First-principles data

| Formula | Symmetry | System | experimental value | Functional | Result |
|---|---|---|---|---|---|
| Pd3S2 | R32, #155 | (10-11) slab, thickness t = 17.5 Å | - | GGA-PBEsol | density of states within about 0.2 eV of the Fermi level 0.381 states/eV per atom |
| MnP-type RhAs | - | (100) slab, thickness t = 14.1 Å | - | GGA-PBEsol | density of states within about 0.2 eV of the Fermi level 0.568 states/eV per atom |
| TaW2Mo4 | Cm, #8 | - | - | HSE | density of states within about 0.2 eV of the Fermi level 0.359 states/eV per atom |
| SrNi4In2 | I4/mcm, #140 | (100) slab, thickness t = 7.8 Å | - | r²SCAN | density of states within about 0.2 eV of the Fermi level 0.875 states/eV per atom |
| AgZn4 | I4/m, #87 | - | - | DFT-LDA | density of states within about 0.2 eV of the Fermi level 0.291 states/eV per atom |
| In5Sn6 | C2/m | (110) surface, 10.8 Å film | - | HISS | density of states within about 0.2 eV of the Fermi level 0.352 states/eV per atom |
| YNiAl3 | Pnma | (010) surface, 4.0 Å film | - | r²SCAN | density of states within about 0.2 eV of the Fermi level 0.887 states/eV per atom |
| VNbCSn | P-6m2, #187 | (11-20) slab, thickness t = 4.7 Å | - | r²SCAN | density of states within about 0.2 eV of the Fermi level 0.532 states/eV per atom |
| In4GeS3 | Pmmn, #59 | (001) slab, thickness t = 8.5 Å | - | optPBE-vdW | density of states within about 0.2 eV of the Fermi level 0.182 states/eV per atom |
| Fe3B | Pnma | (010) surface, 9.8 Å film | - | HSE | density of states within about 0.2 eV of the Fermi level 0.279 states/eV per atom; spin polarisation near the Fermi level -12.82 %; largest spin moment on one atom 2.997 μB |
| CoTiO3 | R-3, #148 | - | ordered moment = 3.08 μB (for Co, at 1.5 K, by neutron diffraction, on a powder) | GGA-PBEsol | density of states within about 0.2 eV of the Fermi level 0.671 states/eV per atom; spin polarisation near the Fermi level -100 %; largest spin moment on one atom 2.509 μB |
| Mg3PtPd | Cmcm, #63 | (110) slab, thickness t = 8.8 Å | - | HSE | density of states within about 0.2 eV of the Fermi level 0.288 states/eV per atom |